DFT results

Mg₁₄SiPb in Amm2 by SevenNet-l3i5 (machine-learned potential) (remark: without LO-TO splitting) => highest-frequency Γ mode without LO–TO splitting 224 cm⁻¹
B2 AgMg, ε_[110] = +3%, uniaxial by PBE (remark: without LO-TO splitting) => highest-frequency Γ mode without LO–TO splitting 200 cm⁻¹
CrSi₂ (chromium disilicide) in P6₄22 by PET-OMat-S+D3(BJ) (machine-learned potential) (remark: without LO-TO splitting) => highest-frequency Γ mode without LO–TO splitting 489 cm⁻¹; vs lab value: highest zone-centre phonon = 456 cm⁻¹ (the highest Raman-active mode, at 295 K, by Raman spectroscopy, on a single crystal)
MoW₂N₃ in P6̄m2, (0001) biaxial strain, ε = +1% by PBEsol (remark: without LO-TO splitting) => highest-frequency Γ mode without LO–TO splitting 490 cm⁻¹
CdI2-type hafnium(IV) selenide, (0001) biaxial strain, ε = -1.5% by PBE+D3(BJ) (remark: without LO-TO splitting) => highest-frequency Γ mode without LO–TO splitting 226 cm⁻¹
TiZrCa₂O₆ in P4mm by PBEsol (remark: without LO-TO splitting) => highest-frequency Γ mode without LO–TO splitting 822 cm⁻¹
B1 lanthanum monoantimonide, (001) biaxial strain, ε = +0.5% by PET-OMat-S (machine-learned potential) (remark: without LO-TO splitting) => highest-frequency Γ mode without LO–TO splitting 110 cm⁻¹
Na2Be2O3 in P21/c, +2.25% shear strain between [001] and [010] by PBEsol (remark: without LO-TO splitting) => highest-frequency Γ mode without LO–TO splitting 823 cm⁻¹
In3Al2P4Sb in Cm by PET-OMAD-S (machine-learned potential) (remark: without LO-TO splitting) => highest-frequency Γ mode without LO–TO splitting 417 cm⁻¹
Ti₃NbSi₄ in Pm by PET-MAD-S 1.6 (machine-learned potential) (remark: without LO-TO splitting) => highest-frequency Γ mode without LO–TO splitting 456 cm⁻¹
Pt₂Ti₂GeSi in P4̄m2, (001) biaxial strain, ε = -0.75% by PBEsol (remark: without LO-TO splitting) => highest-frequency Γ mode without LO–TO splitting 338 cm⁻¹
Cu₃KO₂ in R3̄m, keeping the AgCu₃O₂ lattice by PBEsol (remark: without LO-TO splitting) => highest-frequency Γ mode without LO–TO splitting 727 cm⁻¹
3R-moly disulfide in R3m, (0001) biaxial strain, ε = -1.5% by LDA (remark: without LO-TO splitting) => highest-frequency Γ mode without LO–TO splitting 476 cm⁻¹; vs lab value: unstrained MoS2 (P63/mmc): highest zone-centre phonon = 470 cm⁻¹ (300 K, infrared reflectivity)
BaLiAs in P6̄m2, (0001) biaxial strain, ε = -2.4% by PBE (remark: without LO-TO splitting) => highest-frequency Γ mode without LO–TO splitting 375 cm⁻¹
ZnSiN2 in R3m by LDA (remark: without LO-TO splitting) => highest-frequency Γ mode without LO–TO splitting 1013 cm⁻¹
rhombohedral elemental antimony, (0001) biaxial strain, ε = -1% by SevenNet-0 (machine-learned potential) (remark: without LO-TO splitting) => highest-frequency Γ mode without LO–TO splitting 140 cm⁻¹; vs lab value: unstrained Sb (rhombohedral beta-antimony, R-3m): highest zone-centre phonon = 150.1 cm⁻¹ (Raman microscopy)
GaSc4N5 in I4/m by PET-MAD-S 1.6 (machine-learned potential) (remark: without LO-TO splitting) => highest-frequency Γ mode without LO–TO splitting 576 cm⁻¹
Zn₂SSe in P6₃mc, ε_biax = +3% in the (0001) plane, all other strains zero by Stillinger-Weber (force field) (remark: without LO-TO splitting) => highest-frequency Γ mode without LO–TO splitting 420 cm⁻¹
zinc-blende SiGe in F4̄3m, (110) biaxial strain, ε = -0.8% by PBE (remark: without LO-TO splitting) => highest-frequency Γ mode without LO–TO splitting 404 cm⁻¹; vs lab value: Si0.5Ge0.5 (diamond-type random alloy, Fd-3m): highest zone-centre phonon = 490 cm⁻¹ (film, 300 K, Raman scattering)
Sn₈AuPd in C222 by PBEsol (remark: without LO-TO splitting) => highest-frequency Γ mode without LO–TO splitting 160 cm⁻¹
NiPt2 in Fm-3m by r2SCAN (remark: doubtful; without LO-TO splitting) => highest-frequency Γ mode without LO–TO splitting 266 cm⁻¹
CuCoTi₂ in P4/mmm by PET-OMat-S (machine-learned potential) (remark: without LO-TO splitting) => highest-frequency Γ mode without LO–TO splitting 264 cm⁻¹
Zr₂ScLuO₇ in Imma by MACE-MPA-0 (machine-learned potential) (remark: without LO-TO splitting) => highest-frequency Γ mode without LO–TO splitting 769 cm⁻¹
NiScAs in F4̄3m by r2SCAN (remark: without LO-TO splitting) => highest-frequency Γ mode without LO–TO splitting 267 cm⁻¹
AlInAs₂ in P3̄m1 by MACE-MPA-0 (machine-learned potential) (remark: without LO-TO splitting) => highest-frequency Γ mode without LO–TO splitting 198 cm⁻¹
FeRuSc₂O₆ in R3 by CHGNet 0.3.0 (machine-learned potential) (remark: without LO-TO splitting) => highest-frequency Γ mode without LO–TO splitting 482 cm⁻¹
InAlN2 in P3m1, +1% biaxial strain in the (11-20) plane by PBEsol (remark: without LO-TO splitting) => highest-frequency Γ mode without LO–TO splitting 691 cm⁻¹
Zn₃Hg₅SSe₇ in R3m by Stillinger-Weber (force field) (remark: without LO-TO splitting) => highest-frequency Γ mode without LO–TO splitting 342 cm⁻¹
BiSnCuAu in P3m1, (112̄0) biaxial strain, ε = -2% by PBE (remark: without LO-TO splitting) => highest-frequency Γ mode without LO–TO splitting 201 cm⁻¹
Ge₃Si in P3m1, shear strain of +4.5% between the [0001] and [112̄0] directions by PBEsol (remark: without LO-TO splitting) => highest-frequency Γ mode without LO–TO splitting 395 cm⁻¹
Ba3ZrSn2O9 in P-3m1 by SevenNet-l3i5 (machine-learned potential) (remark: without LO-TO splitting) => highest-frequency Γ mode without LO–TO splitting 742 cm⁻¹
HgCdTe₂ in P3m1, (0001) biaxial strain, ε = +0.5% by PET-MAD-S 1.6+D3(BJ) (machine-learned potential) (remark: without LO-TO splitting) => highest-frequency Γ mode without LO–TO splitting 146 cm⁻¹